Calculated properties

At the PBE level, Y4S5O (Cm) shows an average volume per atom of 22 Å³/atom.
At the LDA level, Ni2GeSi (#26) ((001) biaxial strain, ε = -3%) shows an average volume per atom of 12 Å³/atom.
According to r²SCAN, Na2KScF6 (#225) has an average volume per atom of 17 Å³/atom.
According to MACE-MPA-0 (machine-learned potential), LaYTi2O6 (P-3m1) has an average volume per atom of 14 Å³/atom.
Measurements on unstrained Ta3AlC2 (P63/mmc) find a volume of 13.32 Å³/atom (293 K, diffraction). At the LDA level, Ta3AlC2 MAX phase (-1.5% axial strain in the [0001] direction) shows an average volume per atom of 13 Å³/atom.
According to PET-OMAD-S (machine-learned potential), Os2HgZn4Ga (#166) has an average volume per atom of 14 Å³/atom.
At the MACE-MPA-0 (machine-learned potential) level, Ga4AsSb3 (Cm) (at 2 GPa) shows an average volume per atom of 27 Å³/atom.
At the PBE level, Pb2HfSnO6 (#123) shows an average volume per atom of 14 Å³/atom.
At the r²SCAN level, Nb8As3P5 (Cm) (+3% biaxial strain in the (001) plane) shows an average volume per atom of 17 Å³/atom.
According to r²SCAN, CrMoN2 (P-3m1) has an average volume per atom of 9 Å³/atom.
When MgAu (Pm-3m) is measured, the volume is 17.31 Å³/atom (diffraction). According to PBEsol, MgAu (R-3m) has an average volume per atom of 18 Å³/atom.
According to PBEsol, Nb3Mo5 (#12) has an average volume per atom of 16 Å³/atom.